- PtCu3Al6 in P3m1, neutral Cu vacancy (site 2 of 3), 30-atom cell, from the pure elements: LAK (remark: doubtful: it includes the strain energy of another functional's geometry) E_f 0.4 eV
- orthorhombic iron diselenide: SevenNet-l3i5 (machine-learned potential) atomic volume 17 Å^3/atom; vs measured: volume 16.51 Å³/atom (148 K, diffraction)
- Al3Ag in C2/m, no. 12: LDA (remark: doubtful) near-Fermi-level density of states (DOS, window half-width ≈ 0.4 eV) 0.311 states/eV per atom
- In2GaAlAs4 in Pmm2, Sn substituting for Ga, 1 in 4: PET-MAD-S 1.6 (machine-learned potential) substitution energy E_sub 0.7 eV